Computed values

With PET-MAD-S 1.6 (machine-learned potential), we obtain for C14H18Br2At2N2 (P-1) (+1.5% uniaxial strain along [100]) an average volume per atom of 14.1 Å³/atom.
With PBEsol, we obtain for copper pyrophosphate (P2₁/c, No. 14) an average volume per atom of 10.9 Å³/atom. Experimentally, Cu2P2O7 (C2/m) has a volume of 10.91 Å³/atom (diffraction).
With PET-OMAD-S (machine-learned potential), we obtain for AgAl₃Cu₃ (R3, No. 146) an average volume per atom of 13.7 Å³/atom.
With r2SCAN, we obtain for LaLuCu2O4 (P-3m1) an average volume per atom of 16.4 Å³/atom.